Computed values

KInS2 (No. 15), at the r2SCAN+rVV10 geometry; G0W0 from PBE; theoretical direct gap Eg^dir: 3.62 eV
ErPt3 (No. 221); AM05; formation energy from the elements: -1.05 eV per atom; vs measured: formation enthalpy -374.4 kJ/mol, or -0.9701 eV/atom (powder, direct synthesis calorimetry)
TaCl3 (C2/m); GGA-PBEsol; Ta spin moment: 0.00 μ_B
MgFe2O4 (Imma); r²SCAN+rVV10; aggregate shear modulus: 82.2 GPa; Young's modulus of a randomly oriented polycrystal: 215 GPa; polycrystalline Poisson's ratio ν: 0.308; vs measured: MgFe2O4 (alloy, Fd-3m): shear modulus 80.1 GPa (ultrasonics at 300 MPa)
sigma-phase Ta2Al; B3LYP; a: 9.989 angstrom; unit-cell edge length c: 5.228 angstrom; vs measured: a = 9.828, c = 5.232 Å (Nb2Al type)
LiF (Fm-3m); r²SCAN+D4; P-wave velocity: 7.59 km s⁻¹; shear sound velocity: 4.65 km s⁻¹; Debye temperature: 766 K; vs measured: longitudinal speed of sound 7.154 km/s (rock salt, 298 K, adiabatic, Hill average from single-crystal constants, ultrasonic pulse), transverse speed of sound 4.31 km/s, Debye temperature 736 K (calorimetric)
α-magnesium bismuthide; revPBE; theoretical band-gap energy: 0.00 eV; vs measured: Mg3Bi2 (amorphous): optical gap 0.42 eV (film, annealed at 200 K, 40.4 at.% Bi, optical absorption)
zinc-blende InAs (F-43m); HSE06+D3; Debye temperature: 256 K; vs measured: Debye temperature 249 K (bulk value)